| formula | symmetry | system | functional | remark | result | experiment |
|---|---|---|---|---|---|---|
| cubic SrHfO3 | Pm-3m | - | DFT-PBEsol | - | ΔHf -3.37 eV/atom | SrHfO3 (Pnma): formation enthalpy = -426.26 kcal/mol (298 K) |
| SrTiO3 | P4mm | +1.6% biaxial strain in the (001) plane | rigid-ion Morse (force field) | doubtful | energy difference ΔE with respect to the unstrained lattice 4.722 meV per atom; avg. in-plane stress (+ = tension) 3.810 GPa | - |
| Al2PAs | R3m | - | GFN1-xTB (tight binding) | - | arithmetic mean of the Voigt and Reuss shear moduli 33.58 GPa; Young's modulus (Voigt–Reuss–Hill average) 86.63 GPa; elastic stiffness coefficient c11 121.9 GPa; elastic stiffness coefficient c12 47.33 GPa; elastic stiffness coefficient c13 38.14 GPa; elastic stiffness coefficient c33 127.7 GPa | - |
| VNbCB | R3m | +1% strain applied along the [0001] axis | DFT-PBE | - | strain averaged over the two transverse directions -0.271 % | - |
| Pb6SSe2Te3 | C2/m | +2.4% biaxial strain in the (001) plane | DFT-PBEsol | - | first-shell Se bond distance (max.) 3.091 Å; εzz (z normal to the (001) plane) -2.685 % | - |
| PbSb | Fm-3m | lattice parameters set to PbBi values | DFT-PBE | - | arithmetic mean of the Voigt and Reuss shear moduli 14.63 GPa; Young's modulus (Voigt–Reuss–Hill average) 37.64 GPa; elastic stiffness coefficient c11 68.22 GPa; elastic stiffness coefficient c12 9.86 GPa; elastic stiffness coefficient c44 8.86 GPa; Poisson's ratio (Voigt–Reuss–Hill average) 0.286 | - |
| Co3Cu3Sn2 | R3m | - | PET-OMat-S (machine-learned potential) | without LO-TO splitting | highest optical phonon frequency at Γ 225 cm⁻¹ | - |
| SnGe2Si3N8 | Pm | - | DFT-PBE | - | bulk modulus B 154 GPa | - |
| SiGe | Pm | under uniaxial strain of +1.6% in the [010] direction, other dimensions fixed | HSE06@PBE | - | calculated energy gap 0.69 eV | Si0.5Ge0.5 (alloy, amorphous): optical gap = 1.45 eV (film, hydrogenated a-Si,Ge:H, about 50 at.% Ge, glow discharge, Tauc plot) |
| PbZnTe2 | I4/mcm | at a pressure of 2 GPa | DFT (LDA) | - | average volume per atom 25.6 Å3/atom | - |
| Al2SeS | P-6m2 | at 1 GPa | PBE0@PBE | - | calculated minimum direct band gap 3.723 eV | - |
| magnesium germanium nitride | R-3m | - | DFT-PBE | - | total (electronic + ionic) dielectric constant 24.2 | - |
| Pb3ZrTi2O9 | Cmm2 | - | DFT-PBE | doubtful: it includes the strain energy of another functional's geometry | ΔHf -2.36 eV/atom | - |
| Zr2TiNiSi4 | Pm | - | MACE-MPA-0 (machine-learned potential) | - | lowest ω_opt(Γ) (< 0 if imaginary) 91.92 cm⁻¹ | - |
| Co6ZrVGe5 | P-6m2 | - | DFT-PBEsol | - | calculated energy gap 0.00 eV | - |
| MgZn5O6 | R3 | - | DFT-PBE | - | electron effective mass 0.19 m_0 | - |
| ScLuAl2O6 | P-3m1 | - | DFT-PBE | - | calculated energy gap 4.01 eV | - |
| HfSiO4 | Cmmm | +1.5% shear strain between [010] and [100] | DFT-PBEsol | - | hole effective mass (harmonic mean over directions) 1.667 m_0; energy difference ΔE with respect to the unstrained lattice 0.492 meV per atom; shear stress 1.032 GPa | - |
| BaCd2P2 | P-3m1 | +1.6% biaxial strain in the (0001) plane, other dimensions held | DFT-PBE | - | lowest ω_opt(Γ) (< 0 if imaginary) 64.69 cm⁻¹ | - |
| hafnium zirconate | Cmmm | -1.6% strain applied along the [001] axis | PET-OMat-S (machine-learned potential) | - | average volume per atom 12.8 Å3/atom | - |
| As2FeGaO6 | R3 | - | DFT-PBEsol | - | crystal density 4.845 g cm⁻³; average nearest-neighbor distance ⟨dNN⟩ 1.848 Å; a-axis lattice constant 5.496 Å; c 14.60 Å; average As-site bond length (3 nearest neighbors) 1.835 Å | - |
| Ge2SSe | Pmn2_1 | - | PW91 | - | calculated energy gap 0.82 eV | Ge2SSe (alloy, Pnma): band gap = 1.28 eV (optical absorption) |
| TaNbV2N4 | Pmm2 | +1% (001) biaxial strain | DFT-PBE | doubtful | average DOS within approximately ±0.2 eV of the Fermi level 0.117 states/eV per atom | - |
| MnFe2Ni3 | P2/m | (001)-plane biaxial strain: +3%, cell clamped out of plane | DFT-PBE | - | magnetic moment 1.80 μ_B/atom | - |
| K2MgZrO4 | F-43m | - | DFT-PBE | - | average volume per atom 22.3 Å3/atom | - |
| InGa5N6 | P3m1 | - | DFT-PBEsol | - | electron effective mass 0.13 m_0 | - |
| PtPdSn2 | P-3m1 | - | PET-OMat-S (machine-learned potential) | - | elastic stiffness coefficient c44 50.58 GPa; Poisson's ratio (Voigt–Reuss–Hill average) 0.362; longitudinal acoustic velocity (polycrystalline average) 3.758 km/s; transverse wave speed cT in a polycrystalline solid 1.747 km/s; θD from elastic constants 213.0 K | - |
| ErNi2Si2 | I4/mmm | -1.5% biaxial strain in the (100) plane | CHGNet 0.3.0 (machine-learned potential) | - | average volume per atom 14.6 Å3/atom | unstrained ErNi2Si2 (I4/mmm): volume = 14.84 Å³/atom (295 K, diffraction) |
| β-sodium tetrathiophosphate | - | - | GW (G0W0 from PBE) | - | calculated minimum direct band gap 3.950 eV | Na3PS4 (P-421c): band gap = 4.05 eV (powder, UV-vis diffuse reflectance) |
| NbAl | P4/mmm | - | DFT-PBE | - | elastic stiffness coefficient c44 104.9 GPa | - |
| YAlPAs | Pmm2 | - | PET-OMat-S (machine-learned potential) | without LO-TO splitting | highest optical phonon frequency at Γ 348 cm⁻¹ | - |
| In4Sb3I3 | P2/m | -0.75% (001) biaxial strain | DFT-r2SCAN | - | density of states at the Fermi level 0.294 states/eV per atom | - |